DFT results

When trigonal ordered Mg0.5Zn0.5PbTe2 (P3m1) is calculated with r2SCAN, the volume is 38 Å³ per atom. When monoclinic Ba2SnIn (Cm) is calculated with r2SCAN, the formation energy is -0.6 eV per atom. When orthorhombic ordered Hf0.25Zr0.25Ti0.5NbGe (Amm2) (at 4 GPa) is calculated with vdW-DF2, the density of states within about 0.4 eV of the Fermi level is 0.550 states/eV per atom. When tetragonal Pb4HgS5 (I4) is calculated with HSE06, the theoretical smallest direct gap is 1.557 eV and the hole mass (harmonic mean over directions) is 0.339 m_e. We ran PET-OMat-S (machine-learned potential) on orthorhombic ScTaPd6 (Cmmm) and found that its volume is 16 Å³ per atom. When monoclinic BiTaSe4 (C2/m) is calculated with BEEF-vdW (remark: doubtful: it includes the strain energy of another functional's geometry), the formation energy is -0.5 eV per atom. We ran PBEsol on orthorhombic TiIr2 (Pnma) and found that its transverse speed of sound in a polycrystal is 3.028 km/s and its elastic Debye temperature is 413.4 K. We ran PBEsol on trigonal ordered Cd2SnS0.5Te2.5 (P3m1) (on the lattice of Pb4Sn2STe5) and found that its mean distance to the nearest neighbour is 2.931 Å and its mean distance from the Cd site to its 6 nearest neighbours is 3.155 Å. When tetragonal TaNb2Mo3 (I4/mmm) (I4/mmm order with 67% unlike pairs) is calculated with LDA (remark: doubtful: it includes the strain energy of another functional's geometry), the energy relative to the P4/mmm order is 1.434 meV/atom. When orthorhombic SbNO2F6 (Cmmm) is calculated with HSE06+D3, the theoretical smallest direct gap is 5.925 eV and the median energy of the optical transitions is 13.91 eV. When triclinic Cd2SnPbPAs3 (P1) (+1% biaxial strain in the (001) plane) is calculated with r2SCAN, the theoretical band gap is 0.0 eV. We ran PET-OMAD-S (machine-learned potential) on orthorhombic HfZrTa2NbC5 (Imm2) (-1.5% biaxial strain in the (001) plane) and found that its energy relative to the unstrained cell is 8.799 meV/atom and its mean in-plane stress, positive in tension is -8.383 GPa. When monoclinic C4F12O5Sb2 (C2/c) is calculated with PET-MAD-S 1.6+D3(BJ) (machine-learned potential), the volume is 14 Å³ per atom. When it is measured, the volume is 14.76 Å³/atom (diffraction). We ran r2SCAN on tetragonal ordered Mo3Sn0.5Ge0.5 (P4/mmm) and found that its theoretical band gap is 0.0 eV. When tetragonal Sr2NiO4 (I4/mmm) (spins alternating (110) planes) is calculated with r2SCAN (remark: doubtful: it includes the strain energy of another functional's geometry), the energy relative to the ferromagnetic start is 37.26 meV per Ni atom. When tetragonal Hg2ZnS2Se (I4mm) is calculated with rSCAN (remark: doubtful: it includes the strain energy of another functional's geometry), the formation energy is -0.2 eV per atom. We ran r2SCAN+rVV10 on trigonal TiMo3S2Te6 (P3m1) and found that its lattice constant a is 3.480 Å, its lattice constant c is 27.42 Å, its density is 6.730 g/cm³ and its mean distance to the nearest neighbour is 2.638 Å. We ran HSE06+D3(BJ) on triclinic C11H20N2O3 (P1) and found that its theoretical band gap is 6.3 eV. We ran DD-r2SCANH on tetragonal VPO5 (P4_2/mbc) (-1% uniaxial strain along [001]) and found that its theoretical band gap is 4.6 eV. We ran PBEsol on tetragonal TiCoC2 (P4/nmm) and found that its formation energy is -0.3 eV per atom. When hexagonal FeCo7 (P-6m2) is calculated with SCAN+rVV10, the density of states within about 0.2 eV of the Fermi level is 0.876 states/eV per atom, the spin polarisation near the Fermi level is -72.20 % and the largest spin moment on one atom is 2.762 μB. We ran DD-r2SCANH on rhombohedral Ca6W2N6O (R-3) (at 3 GPa) and found that its onset of strong absorption (10 per μm) is 2.844 eV, its reflectance at 589 nm is 19.47 %, its refractive index at 589 nm is 2.579, its extinction coefficient at 589 nm is 0.000, its refractive index at 193 nm is 2.488 and its extinction coefficient at 193 nm is 1.220. We ran HSE12s on orthorhombic PtSn4 (Ccce) (+0.75% shear strain between [010] and [001]) and found that its density of states within about 0.2 eV of the Fermi level is 0.249 states/eV per atom, its energy relative to the unstrained cell is 0.144 meV/atom and its shear stress is 0.228 GPa. We ran r2SCAN on monoclinic Ag4Zn2TiGeSe8 (C2) and found that its formation energy is -0.5 eV per atom. When tetragonal K3InF6 (I4/m) is calculated with HSE06, the theoretical smallest direct gap is 7.674 eV. We ran PBEsol on GaB2Sb3 (Imm2) and found that its volume is 21 Å³ per atom. When Si2GeC3 (Cm) is calculated with PET-OMat-S (machine-learned potential), the volume is 11 Å³ per atom. We ran PBEsol on tetragonal K2NaGeOF5 (I4mm) (+2.25% biaxial strain in the (110) plane) and found that its theoretical band gap is 3.3 eV. We ran LDA (VWN) on CaPdAs (P-6m2) and found that its density of states within about 0.2 eV of the Fermi level is 0.466 states/eV per atom and its mean Fermi velocity is 6.155 10⁵ m/s. We ran RPA@r2SCAN on 1T-TaS2 (P-3m1) and found that its formation energy is -1.2 eV per atom. Measurements on TaS2 (phase not stated) find a formation enthalpy of -354 kJ/mol (298.15 K). We ran r2SCAN on tetragonal MgCu2WN4 (I-42m) (-1.5% uniaxial strain along [100]) and found that its theoretical band gap is 0.0 eV. We ran HSE06 on monoclinic CrTa4VB6 (P2/m) and found that its volume is 11 Å³ per atom.